Pt$_{2}$Si$_{3}$ (P$\bar{3}$m1) by AM05 → density of states within about 0.2 eV of the Fermi level 0.419 states/eV per atom
Hf$_{2}$Mn$_{4}$Al$_{3}$ (P$\bar{3}$m1), ISPIN = 1 by GGA-PBEsol → volume 13.7 Å³/atom
Y5AgSe8 (I-4), +2.25% shear strain between [001] and [100] by GGA-PBEsol → median energy of the optical transitions 3.977 eV, energy relative to the unstrained cell 1.058 meV/atom, shear stress 0.669 GPa
defect chalcopyrite MnGa$_{2}$Se$_{4}$, 90-degree spiral spin configuration by GGA-PBEsol → net magnetic moment 0.00 μB/atom
Nb$_{4}$W$_{2}$CoNi (R$\bar{3}$m), +2% equibiaxial strain in (0001) by optPBE-vdW → density of states within about 0.2 eV of the Fermi level 0.906 states/eV per atom, spin polarisation near the Fermi level 16.53 %, largest spin moment on one atom 1.063 μB
MgTaAg6 (P4/mmm) by BLYP → density of states within about 0.2 eV of the Fermi level 0.769 states/eV per atom
γ-TiAl, under uniaxial strain of +1% in the [001] direction by r²SCAN → lattice constant a 2.803 Å, lattice constant c 4.103 Å, density 3.855 g/cm³, mean distance to the nearest neighbour 2.803 Å, shortest distance from Al to its first shell of neighbours 2.803 Å, longest distance from Al to its first shell of neighbours 2.853 Å; vs experiment: TiAl (tetragonal P4/mmm): a = 2.826, c = 4.074 Å (phase in multiphase Dy-doped Ti-Al alloy, XRD Rietveld refinement); unstrained TiAl (γ, tetragonal, P4/mmm): density 3.84 g/cm³
NbMoO5 (Amm2), at 2 GPa by GGA-PBEsol → net magnetic moment 0.08 μB/atom
InGaO$_{3}$ (P6$_{1}$), under uniaxial strain of -3% in the [0001] direction by r²SCAN (remark: doubtful) → hole mass (harmonic mean over directions) 5.060 m_e
InSbSe$_{2}$Te (P3m1) by r2SCAN+rVV10 → volume 28.2 Å³/atom
Ba$_{4}$Si$_{2}$N$_{4}$Br$_{2}$ICl (P1) by B3LYP → theoretical band gap 4.12 eV
PbSO3 (P21/m) by r²SCAN → lattice constant a 4.506 Å, lattice constant b 5.341 Å, lattice constant c 6.352 Å, density 6.490 g/cm³, mean distance to the nearest neighbour 1.742 Å, β of the conventional cell 106.0 °; vs experiment: a = 4.505, b = 5.333, c = 6.405 Å (X-ray diffraction, on the paper's own axes), density 6.456 g/cm³ (scotlandite, calculated from X-ray cell)
CsGeO$_{6}$Br (P312) by MS2 → theoretical band gap 2.28 eV
LiCa$_{2}$AgCl$_{6}$ (R3), at 0.5 GPa by GGA-PBEsol → theoretical band gap 3.67 eV
AuSn (Pm-3m) by GGA-PBEsol → transverse speed of sound in a polycrystal 0.679 km/s, elastic Debye temperature 83.43 K
HfPtIn$_{5}$ (P4/mmm) by HISS → volume 21.9 Å³/atom
Cs$_{2}$WOBr$_{5}$ (I4mm) by r²SCAN (remark: doubtful: a missing or small moment may come from starting with too little spin, or none) → volume 34.2 Å³/atom
Li$_{2}$AgF$_{3}$ (P$\bar{3}$m1), at 6 GPa by AM05 → mean electron effective mass 1.08 m_e
MoH3F3 (R3m), at 4 GPa by LDA → theoretical smallest direct gap 2.845 eV
CsRbCa$_{2}$P$_{2}$ (P4mm) by PET-OMat-S (machine-learned potential) → shear modulus (Hill average) 10.74 GPa, Young's modulus (Hill average) 27.72 GPa, elastic constant C11 45.48 GPa, elastic constant C12 8.65 GPa, elastic constant C13 14.35 GPa, elastic constant C33 33.29 GPa
Ta$_{8}$Pt (I4/mmm) by BLYP → density of states within about 0.2 eV of the Fermi level 0.773 states/eV per atom
Sr$_{2}$TeI$_{2}$ (R$\bar{3}$m) by vdW-DF-cx → elastic constant C13 14.27 GPa, elastic constant C33 26.62 GPa, elastic constant C44 12.04 GPa, Poisson's ratio (Hill average) 0.280
Ca4Au4AsPBi2 (P3m1) by r²SCAN → formation energy -0.81 eV/atom
C$_{6}$H$_{2}$Br$_{2}$N$_{2}$O (P2$_{1}$2$_{1}$2$_{1}$), at 1 GPa by r2SCAN+D3(BJ) → volume 13.1 Å³/atom; vs experiment: C6H2Br2N2O (P212121) at ambient pressure: volume 13.87 Å³/atom (200 K, diffraction)